* beta-LiPb [Pm-3m]: DFT (PBE) computed bandgap 0.00 eV
* BaBi2Te4, sheet: DFT-LDA orientationally averaged effective hole mass (harmonic average) 0.492 m₀
* MgZn3SSe3 [Pm], biaxially strained by -1% in the (001) plane: r2SCAN meta-GGA computed smallest direct gap 2.179 eV
* IrCo2 [C2/c], -2.25% biaxial strain in the (001) plane: DFT (PBE) volume per atom 11.8 Å3/atom
* PtPdNi2Si4 [Pm], +0.75% strain applied along the [010] axis: DFT (PBE) D(E) averaged from about 0.2 eV below to about 0.2 eV above EF 0.237 states/eV per atom
* FeO [I-4m2], under 3 GPa: DFT-LDA (remark: doubtful) D(E) averaged from about 0.4 eV below to about 0.4 eV above EF 1.056 states/eV per atom, largest local spin magnetic moment μ_spin 2.065 Bohr magnetons; vs measured: FeO (Fm-3m): ordered moment = 4.03 μB (for Fe, for the composition Fe₀.₉₉O, at 8 K, by neutron diffraction, on a powder)
* cubic Li3Bi [Fm-3m], -2.25% strain applied along the [111] axis: LDA (VWN) me* 0.36 m₀
* TiC [P6_3/mmc]: revTPSS D(E) averaged from about 0.2 eV below to about 0.2 eV above EF 0.120 states/eV per atom
* EuLiO2 [R-3m]: DFT (PBE) D(E) averaged from about 0.2 eV below to about 0.2 eV above EF 0.999 states/eV per atom, average band velocity magnitude at EF 0.832 10⁵ m/s, electron spin polarization in an energy window around EF 100 %, largest local spin magnetic moment μ_spin 6.030 Bohr magnetons
* TaNbC2 [P4/mmm], -0.75% biaxial strain in the (110) plane: DFT (PBEsol) strain perpendicular to the (110) plane 0.231 %
* Sb2S3 [Pnma], -0.75% strain applied along the [010] axis: PBE+D3(BJ) volume per atom 23.4 Å3/atom; vs measured: unstrained Sb2S3 (Pnma): volume = 24.36 Å³/atom (diffraction)
* SrPbTi2O6 [P4/mmm], -2% strain applied along the [001] axis: PET-MAD-S 1.6 (machine-learned potential) volume per atom 11.9 Å3/atom
* NaFeAsO4 [R-3]: PBE+U volume per atom 14.5 Å3/atom
* ordered As2Se1.5S1.5, sheet, uniaxial strain of +1% parallel to the shortest primitive vector: DFT (PBE) strain-induced change in total energy -0.088 meV atom⁻¹, σ2D (uniaxial, tensile positive) 0.045 N/m
* CdCl2, sheet, +0.8% equibiaxial in-plane strain: SevenNet-0 (machine-learned potential) lowest optical phonon frequency at Γ (imaginary shown as negative) 107.5 cm⁻¹
* ordered Ge0.5Si0.5O2 [Cmmm]: DFT (PBEsol) me* 0.31 m₀
* ZnGa2O4 spinel: DFT (PBE) orientationally averaged effective hole mass (harmonic average) 1.587 m₀
* LaCuAl3 [I4mm]: DFT (PBE) (remark: without LO-TO splitting) maximum zone-center phonon frequency (no LO-TO splitting) 321 cm⁻¹
* BaAlBO3F2 [P-62c], -0.75% strain applied along the [0001] axis: DFT (PBEsol) volume per atom 11.9 Å3/atom; vs measured: unstrained BaAlBO3F2 (P63/m): volume = 12.12 Å³/atom (diffraction)
* As8Se9 [R-3m], in the As8Te9 lattice: PBE+D3(BJ) average nearest-neighbor distance ⟨dNN⟩ 2.722 angstrom, avg. 1NN shell distance (Se site) 2.852 angstrom
* TiNbCu2 [Pmm2]: DFT (PBE) D_calc 7.487 g/cc, average nearest-neighbor distance ⟨dNN⟩ 2.697 angstrom, length of lattice vector a 2.730 angstrom, b-axis length 4.646 angstrom, c 4.683 angstrom, average distance from the Nb site to its 12 nearest neighbors 2.762 angstrom
* Pb2MgS2Se [P-3m1], biaxially strained by +3% in the (0001) plane: DFT (PBE) lowest optical phonon frequency at Γ (imaginary shown as negative) 46.00 cm⁻¹
* RuIr5 [C2/m], -2.4% strain applied along the [001] axis: r2SCAN meta-GGA first-shell Ru bond distance (max.) 2.738 angstrom, average strain perpendicular to the loading direction 0.565 %
* zinc-blende ScN: PET-OMAD-S (machine-learned potential) Voigt–Reuss–Hill shear modulus 49.05 GPa, Hill-averaged Young's modulus 132.0 GPa, single-crystal elastic constant C11 180.6 GPa, single-crystal elastic constant C12 122.8 GPa, single-crystal elastic constant C44 69.84 GPa